1. GaP (gallium(III) phosphide), ultrathin sheet, on the lattice of InP: HSEsol calculated bandgap 0.00 eV
2. WS2 (tungsten disulphide), ultrathin sheet: LDA (VWN)+SOC calculated bandgap 1.64 eV
3. BaPbZr2O6 in #123, +1.6% uniaxial strain along [001], other dimensions held: HSE06@PBE calculated bandgap 4.59 eV
4. MgZnO2 in Pmc21, +1% uniaxial strain along [100]: PBE0@PBE calculated bandgap 4.59 eV; vs measured: Mg0.5Zn0.5O (alloy): band gap 4.5 eV (film)
5. thenardite (Na2SO4) in Fddd, +3% biaxial strain in the (001) plane: RPBE calculated bandgap 5.20 eV
6. Ba3HfTi2O9 in Amm2: SCAN calculated bandgap 2.99 eV
7. K2SbNbO6 in #6, +3% shear strain between [100] and [010]: PBE0@PBE calculated bandgap 3.21 eV
8. chalcopyrite silver gallium diselenide in #122: HSE06@PBE calculated bandgap 1.22 eV; vs measured: band gap 1.8 eV (powder, optical band gap)
9. Cd2MnSeTe2 in Imm2: HSE06 calculated bandgap 1.44 eV
10. Co2PtPdSi2 in #115, +1.5% uniaxial strain along [001]: r2SCAN calculated bandgap 0.00 eV
11. hawleyite (cadmium(II) sulfide), at 4 GPa: GW (G0W0@PBE) calculated bandgap 2.30 eV; vs measured: CdS (cubic, F-43m) at ambient pressure: band gap 2.5 eV (direct)
12. KScZr2O6 in #121: PBE+U calculated bandgap 3.14 eV
13. ScTaO4 in P-4m2: r2SCAN calculated bandgap 2.98 eV
14. α-cristobalite GeO2 in P41212, +2.4% biaxial strain in the (001) plane: PBE+D3(BJ) calculated bandgap 3.09 eV; vs measured: unstrained GeO2 (rutile, P42/mnm): band gap 4.68 eV (10 K, optical absorption)
15. Ba3SrTe4 in #221, -1% uniaxial strain along [110]: PBEsol calculated bandgap 1.44 eV
16. KSbO3 (potassium metaantimonate) in #148: LDA calculated bandgap 2.71 eV